{"formula": "ReO3-type tungsten(VI) oxide", "case": "uniaxial strain ε = -1.5% along [110]", "xc": "PBEsol", "D_calc [g cm⁻³]": 7.043, "mean distance to the closest neighbouring atom [Å]": 1.897, "shortest bond length from W to its first coordination sphere [Å]": 1.896, "maximum distance from W to its first-shell neighbors [Å]": 1.901, "average transverse strain [%]": 0.517, "observed": "unstrained WO3 (P21/c): density = 7.27 g/cm³ (X-ray density)"}
{"formula": "Ca4As2S", "sg": "#156", "xc": "PBEsol", "D_calc [g cm⁻³]": 2.299, "mean distance to the closest neighbouring atom [Å]": 2.725, "lattice parameter a [Å]": 4.860, "c [Å]": 12.09, "d_avg (Ca site to first-shell neighbours) [Å]": 2.835}
{"formula": "lacunar spinel V4GaSe8", "sg": "#216", "xc": "r²SCAN", "D_calc [g cm⁻³]": 5.657, "mean distance to the closest neighbouring atom [Å]": 2.423, "lattice parameter a [Å]": 10.21, "d_avg (Se site to first-shell neighbours) [Å]": 2.537, "observed": "a = 10.141 Å (cubic lacunar spinel, powder, 300 K, x-ray diffraction)"}
{"formula": "Nb4CS3", "sg": "P3m1", "xc": "r²SCAN", "D_calc [g cm⁻³]": 6.732, "mean distance to the closest neighbouring atom [Å]": 2.414, "lattice parameter a [Å]": 3.245, "c [Å]": 25.96, "average S-site bond length (6 nearest neighbors) [Å]": 2.557}
{"formula": "In2Te2S", "sg": "#166", "xc": "PBE+D3(BJ)", "D_calc [g cm⁻³]": 6.284, "mean distance to the closest neighbouring atom [Å]": 2.870, "lattice parameter a [Å]": 4.073, "c [Å]": 28.52, "average In-site bond length (6 nearest neighbors) [Å]": 2.877}
{"formula": "Sn2Pb4Se3Te3", "sg": "#8", "xc": "PBEsol", "D_calc [g cm⁻³]": 7.730, "mean distance to the closest neighbouring atom [Å]": 3.009, "lattice parameter a [Å]": 7.592, "lattice parameter b [Å]": 13.26, "c [Å]": 7.633, "∠(a, c) of the conventional cell [deg]": 109.5}
{"formula": "RuNiSi4", "sg": "P4/mmm", "xc": "PBEsol", "D_calc [g cm⁻³]": 5.425, "mean distance to the closest neighbouring atom [Å]": 2.354, "lattice parameter a [Å]": 3.844, "c [Å]": 5.636, "average Ru-site bond length (8 nearest neighbors) [Å]": 2.429}
{"formula": "ordered Mg0.5Hg0.5O5", "sg": "#12", "xc": "PBE+D3(BJ)", "D_calc [g cm⁻³]": 4.035, "mean distance to the closest neighbouring atom [Å]": 1.519, "lattice parameter a [Å]": 7.565, "lattice parameter b [Å]": 6.599, "c [Å]": 7.125, "∠(a, c) of the conventional cell [deg]": 117.1}
{"formula": "molybdenum silicide (MoSi)", "sg": "#198", "xc": "PBE", "D_calc [g cm⁻³]": 7.097, "mean distance to the closest neighbouring atom [Å]": 2.443, "lattice parameter a [Å]": 4.878, "average Mo-site bond length (7 nearest neighbors) [Å]": 2.619}
{"formula": "Ti-Ga compound Ti3Ga", "sg": "#139", "xc": "PBEsol", "D_calc [g cm⁻³]": 5.604, "mean distance to the closest neighbouring atom [Å]": 2.740, "lattice parameter a [Å]": 3.875, "c [Å]": 8.420, "min. NN distance for Ga [Å]": 2.740}
{"formula": "lanthanum cobalt antimonide (LaCoSb3)", "sg": "#12", "xc": "PBEsol", "D_calc [g cm⁻³]": 7.704, "mean distance to the closest neighbouring atom [Å]": 2.570, "lattice parameter a [Å]": 9.978, "lattice parameter b [Å]": 5.586, "c [Å]": 9.362, "∠(a, c) of the conventional cell [deg]": 111.5}
{"formula": "cesium silver yttrium iodide (Cs2AgYI6)", "sg": "#225", "xc": "PBEsol", "D_calc [g cm⁻³]": 4.849, "mean distance to the closest neighbouring atom [Å]": 3.208, "lattice parameter a [Å]": 11.88, "average I-site bond length (2 nearest neighbors) [Å]": 2.970}
{"formula": "LaB6", "sg": "Pm-3m", "case": "+3% biaxial strain in the (001) plane", "xc": "PBEsol", "D_calc [g cm⁻³]": 4.539, "mean distance to the closest neighbouring atom [Å]": 1.886, "shortest bond length from B to its first coordination sphere [Å]": 1.648, "maximum distance from B to its first-shell neighbors [Å]": 1.802, "εzz (z normal to the (001) plane) [%]": -0.312, "observed": "unstrained LaB6 (cubic, CsCl type, Pm-3m): density = 4.72 g/cm³"}
{"formula": "PbSrHfNbO6", "sg": "F-43m", "case": "-1.5% biaxial strain in the (001) plane", "xc": "PBEsol", "D_calc [g cm⁻³]": 8.367, "mean distance to the closest neighbouring atom [Å]": 2.161, "shortest bond length from Hf to its first coordination sphere [Å]": 2.029, "maximum distance from Hf to its first-shell neighbors [Å]": 2.076, "εzz (z normal to the (001) plane) [%]": 0.834}
{"formula": "hafnium tin oxide (HfSnO4)", "sg": "#13", "xc": "PBEsol", "D_calc [g cm⁻³]": 7.233, "mean distance to the closest neighbouring atom [Å]": 2.047, "lattice parameter a [Å]": 5.631, "lattice parameter b [Å]": 5.628, "c [Å]": 5.966, "∠(a, c) of the conventional cell [deg]": 118.7}
{"formula": "indium monoselenide (InSe)", "sg": "#140", "xc": "PBE", "D_calc [g cm⁻³]": 5.539, "mean distance to the closest neighbouring atom [Å]": 2.846, "lattice parameter a [Å]": 8.218, "c [Å]": 6.882, "average Se-site bond length (2 nearest neighbors) [Å]": 2.648, "observed": "InSe (phase not stated): density = 5.55 g/cm³"}